Calculated properties

Task: estimate the PET-OMat-S+D3(BJ) (machine-learned potential) result for AgP₂BiSe₆ (R-3, no. 148).
Answer: cell volume per atom 24.9 A^3/atom
In experiments on it, the volume is 25.30 Å³/atom (293 K, diffraction).

Task: estimate the MACE-MPA-0 (machine-learned potential) result for titanium niobium aluminum carbide (TiNbAlC) (P-6m2, no. 187) (remark: without LO-TO splitting).
Answer: maximum zone-center phonon frequency (no LO-TO splitting) 573 1/cm

Task: estimate the GGA-PBEsol result for the Pᵢ× defect in In₆AlPAs₆ (P1, no. 1) (28-atom cell) (remark: doubtful: the moment doesn't fit the electron count, so bands are partly filled on this k-mesh).
Answer: total spin magnetic moment of the cell 0.890 Bohr magnetons and largest local spin magnetic moment μ_spin 0.220 Bohr magnetons

Task: estimate the GGA-PBEsol result for a neutral C interstitial in ZrTiSiGe (Pm) (32-atom cell, from the pure elements).
Answer: formation energy 1.67 eV

Task: estimate the HSEsol result for MgCdZn3Se5 (Imm2).
Answer: theoretical band-gap energy 2.17 eV

Task: estimate the GGA-PBE result for a (101) slab of CoSn₂ intermetallic (I4/mcm, no. 140) (4.2 Å film).
Answer: average nearest-neighbour interatomic distance 2.634 Å, slab thickness between the outermost nuclei 2.808 Å and minimum nearest-neighbour distance 2.624 Å

Task: estimate the GGA-PBE result for a (110) slab of chalcopyrite ZnSnP₂ (8.0 Å film) (remark: doubtful: it includes the strain energy of another functional's geometry).
Answer: surface energy 0.74 J/m2

Q: What does LDA give for a two-dimensional (2D) nanosheet of In₅GaTe₂Se₄ (Cm, no. 8) (2 layers)?
A: The hole eff. mass (directional harmonic avg.) is 1.327 m0.

Task: estimate the LDA result for a (010) slab of Zn₃SSeTe (Cm, no. 8) (4.1 Å film) (remark: doubtful: it includes the strain energy of another functional's geometry).
Answer: surface energy 0.47 J/m2

Q: What does HSE06@PBE give for a (010) slab of Na₂LiN₃O₆ (Imm2, no. 44) (10.3 Å film)?
A: The ionisation energy is 6.48 eV.

Q: What does GGA-PBEsol give for a (010) slab of scandium indium aluminum nitride (Sc₃InAlN₅) (Cm, no. 8) (8.9 Å film)?
A: The theoretical band-gap energy is 1.53 eV.

Q: What does LDA give for Sc3BTl (Pm-3m) (remark: doubtful: differences from other cells or methods may come from unequal k-meshes, smearings or other settings)?
A: The maximum zone-centre vibrational frequency of the computational cell is 528.8 1/cm.